| Compound | Symmetry | Functional | V/N [A^3/atom] | experiment |
|---|---|---|---|---|
| In3SnSr | I4mm, No. 107 | DFT-PBEsol | 29.5 | - |
| CsVO3 (caesium metavanadate) | Pbcm, No. 57 | DFT-r2SCAN | 19.4 | volume = 19.11 Å³/atom (diffraction) |
| KW2O6 | P4/m | DFT-r2SCAN | 12.9 | - |
| Ra2SrCl6 | P-6 | r2SCAN+rVV10 | 29.2 | - |
| GeF2 (germanium difluoride) | P2_12_12_1, No. 19 | rev-vdW-DF2 | 16.2 | volume = 16.73 Å³/atom (diffraction) |
| CdCs3FH4 | I4/mcm, No. 140 | DFT-r2SCAN | 23.6 | - |
| BaSrBiTaO6 | Pc | DFT-HSE06 | 15.3 | - |
| Br4LiNaZn | Pna2_1, No. 33 | r2SCAN+rVV10 | 29.0 | - |
| Ba2F6Zn | I4/mmm, No. 139 | DFT-r2SCAN | 15.1 | - |
| NiSiY | P-6m2, No. 187 | DFT-r2SCAN | 18.2 | - |
| H2SSi3 | C2/m, No. 12 | HSE06+D3 | 18.2 | - |
| In5Na3O24Si8 | C2, No. 5 | r2SCAN+rVV10 | 11.8 | - |
| ordered K0.5Li0.5Bi | P4/mmm, No. 123 | DFT-r2SCAN | 28.9 | - |
| MgGa2 | P63/mmc | rev-vdW-DF2 | 19.1 | volume = 19.01 Å³/atom (diffraction) |
| GeRb2Se4Zn | I-4, No. 82 | DFT-r2SCAN | 30.4 | - |
| TcRh2H2 | I4/mmm | DFT-r2SCAN | 9.2 | - |